r2SCANh predicts that Cu15In8GaAl8S32 [P-4] has a magnetic moment per atom of 0.00 Bohr magnetons per atom. r²SCAN predicts that a (310) slab of tetragonal N5 V4 [#87] has a workfunction of 4.26 eV. r²SCAN gives a (101) slab of zinc silicate-II a γ_surf of 1.15 J/m². r²SCAN gives tetragonal Hf1 N4 Zr4 [#87] a volume of 13.3 A^3/atom. When Mn2AlB2 (Cmmm) is measured, the band gap is 0 eV (metallic, no gap). r2SCAN+DMFT at 600 K with a fixed double counting, paramagnetic gives MAB phase manganese aluminum boride [#65] (double counting: fixed, kelvin: 600) a DMFT bandgap E_g in the PM phase of 0.0 eV. r²SCAN gives a (0001) slab of hexagonal B4 C1 K1 N3 [#194] an E_vac − E_VBM of 1.36 eV. r2SCAN+rVV10 predicts that Ba2In2Te3 [I213] has a mass density of 5.21 g/cm^3, an energy relative to competing phases of 144 meV atom⁻¹ and a cohesive energy of 3.64 eV per atom. r2SCAN+U gives tetragonal Mn1 O4 Ti1 [#83] a volume of 12.1 A^3/atom.